formula, theory, atomic volume [Å³/atom], measured
MgAgAs-type TiPtGe, GGA-PBEsol, 17.3, -
zinc-blende BAs, r²SCAN+rVV10, 13.6, volume 13.63 Å³/atom (diffraction)